First-principles data

When Ta₂Ni₂₁B₆ (tantalum nickel boride) (space group Fm-3m, No. 225) is calculated with PBE, the net spin moment is 0.0 μ_B/atom.
We ran mBJ on BaPbHfZrO₆ (space group I-4, No. 82) and found that its effective mass of electrons is 0.54 m_0.
When Fe3Ni2 (space group P4/mmm) (+2.4% biaxial strain in the (001) plane) is calculated with EAM (force field) (remark: doubtful: it relaxed to a cell whose proportions differ from the given one's by over 8%), the elastic strain energy is 2.910 meV atom⁻¹ and the average in-plane stress (tensile positive) is 1.714 GPa.
When dilithium oxide (space group Pn-3m, No. 224) is calculated with r2SCAN, the calculated lowest direct band-gap energy E_dir is 3.783 eV.
We ran PBEsol on InGa₂P₃ (indium gallium phosphide) (space group P3m1, No. 156) (lattice parameters set to InGa₂As₃ values) and found that its elastic stiffness c33 is 107.8 GPa, its elastic stiffness c44 is 34.99 GPa, its Voigt-Reuss-Hill Poisson ratio ν_VRH is 0.151, its longitudinal wave velocity of the polycrystalline aggregate is 4.875 km s⁻¹, its isotropic aggregate VS is 3.126 km s⁻¹ and its Debye temperature from elastic wave velocities is 351.8 K.
We ran PBEsol on LiCu7O4 (space group C2/m) and found that its volumetric mass density is 5.697 g/cc, its avg. NN distance rNN is 1.824 Å, its length of lattice vector a is 5.972 Å, its length of lattice vector b is 5.982 Å, its cell parameter along the c axis is 8.417 Å and its conventional-cell β is 91.22 °.
We ran AM05 on Ta₃TiVC₅ (tantalum titanium vanadium carbide) (space group I4mm, No. 107) (+2.25% strain applied along the [001] axis) and found that its near-Fermi-level density of states (DOS, window half-width ≈ 0.2 eV) is 0.417 states/eV per atom.
We ran PBEsol on Hf₃TiN₂ (hafnium titanium nitride) (space group Amm2, No. 38) and found that its formation energy per atom is -1.4 eV per atom.
When Mg₄ZnCdO₆ (magnesium zinc cadmium oxide) (space group Pm, No. 6) (under biaxial strain of -1% in the (001) plane) is calculated with PBE0, the calculated VBM–CBM gap is 4.9 eV.
When carbon (space group R-3m, No. 166) is calculated with LDA (remark: doubtful: the cell is unstable against strain in DFT), the elastic stiffness c11 is 1056 GPa, the elastic stiffness c12 is 199.1 GPa, the elastic stiffness c13 is -3.17 GPa, the elastic stiffness c33 is 26.07 GPa and the elastic stiffness c44 is -15.10 GPa.
We ran PBEsol on GeSi3 (space group Pmm2) (at 1 GPa) and found that its length of lattice vector a is 3.877 Å, its length of lattice vector b is 11.63 Å, its cell parameter along the c axis is 5.466 Å, its volumetric mass density is 3.171 g/cc, its avg. NN distance rNN is 2.358 Å and its d_min(Si–first shell) is 2.343 Å.
When WMo3Te8 (space group Pm) (at 8 GPa) is calculated with r2SCAN, the near-Fermi-level density of states (DOS, window half-width ≈ 0.4 eV) is 0.304 states/eV per atom.
When InGaPAs (space group R3m, No. 160) (-0.75% strain applied along the [0001] axis) is calculated with PBEsol, the length of lattice vector a is 4.077 Å, the cell parameter along the c axis is 19.97 Å, the volumetric mass density is 5.035 g/cc, the avg. NN distance rNN is 2.462 Å, the d_min(Ga–first shell) is 2.432 Å and the distance from gallium to the furthest atom in its first coordination sphere is 2.450 Å.
When ZrAgZnC₂ (zirconium silver zinc carbide) (space group I-4m2, No. 119) (at p = 6 GPa) is calculated with r2SCAN, the calculated VBM–CBM gap is 0.0 eV.
We ran WC on WCu (space group R-3m) and found that its calculated VBM–CBM gap is 0.0 eV.
We ran PBEsol on Ti2CN (space group R-3m) (+4.5% uniaxial strain along [1-100]) and found that its near-Fermi-level density of states (DOS, window half-width ≈ 0.2 eV) is 0.345 states/eV per atom and its average Fermi velocity is 5.769 10⁵ m/s.
When Cd₅SnS₅Se (space group P3m1, No. 156) (at p = 0.5 GPa) is calculated with r²SCAN+rVV10 (remark: doubtful), the hole conductivity effective mass (directional harmonic mean) is 0.447 m_0.
When RuPdIr₂Si₈ (ruthenium palladium iridium silicide) (space group P2/m, No. 10) (at p = 2.5 GPa) is calculated with PBE, the V/N is 15 Å3/atom.
We ran PET-OMAD-S+D3(BJ) (machine-learned potential) on MgZnW₂O₈ (magnesium zinc tungsten oxide) (space group P2, No. 3) (+2.4% axial strain along [001] at fixed cross-section) and found that its elastic strain energy is 5.299 meV atom⁻¹ and its axial stress under uniaxial loading (tensile positive) is 6.392 GPa.
We ran PBE on AuInSn₂ intermetallic (space group P-3m1, No. 164) and found that its V/N is 27 Å3/atom.
We ran CHGNet 0.3.0 (machine-learned potential) on spinel LiV₂O₄ (under biaxial strain of +1.5% in the (001) plane) and found that its V/N is 11 Å3/atom. In the lab, unstrained LiV2O4 (Fd-3m) shows a volume of 10.00 Å³/atom (295 K, diffraction).
We ran PBE on Mn₃WO₆ (manganese tungsten oxide) (space group R3, No. 146) and found that its max. atomic spin moment ms is 4.565 μB. As measured, it has an ordered moment of 4.2 μB (Ni3TeO6-type, for Mn, 5 K, neutron powder diffraction).
We ran GFN1-xTB (tight binding) on B2NP (space group P-6m2) (at 1.5 GPa) (remark: doubtful: it relaxed to a cell whose proportions differ from the given one's by over 8%) and found that its effective mass of electrons is 0.92 m_0.
When Mn₃CoNi₈ intermetallic (space group P4/mmm, No. 123) is calculated with SevenNet-l3i5 (machine-learned potential), the lowest q = 0 optical phonon frequency ν_opt (minus sign if imaginary) is 100.1 cm^-1.